Computed values

crystal	symmetry	system	theory	remark	result	experiment
GaIn3S2Se2	No. 160	-	PBEsol+D3(BJ)	-	calculated minimum vertical band gap 0.506 eV	-
CuNi2Sn	No. 160	(0001)-plane biaxial strain: -1%	SevenNet-0 (machine-learned potential)	-	volume 13.3 Å3/atom	unstrained CuNi2Sn (Fm-3m): volume = 13.05 Å³/atom (diffraction)
BiI6K2Rb	No. 225	-	DFT (PBEsol)	-	calculated minimum vertical band gap 2.808 eV	-
ordered W0.75Mo0.25Te2	No. 187	(0001)-plane biaxial strain: -1.5%	DFT-LDA	-	electron effective mass m* 0.42 m₀	-
BaBi2HfO6	R32	-	DFT (PBE)	-	electron effective mass m* 0.57 m₀	-
AgLaO6Ti2	No. 123	(001)-plane biaxial strain: +2.4%	DFT (PBEsol)	doubtful	harmonic average of the effective mass of holes over crystal directions 1.577 m₀	-
GeO8Ti3	No. 149	uniaxially strained by -4.5% along [0001], zero transverse strain	r2SCAN meta-GGA	-	lowest optical phonon frequency at Γ (imaginary shown as negative) -74.39 cm-1	-
ordered InP0.6As0.4	No. 119	-	DFT (PBE)	-	formation energy from the elements -0.23 eV atom⁻¹	-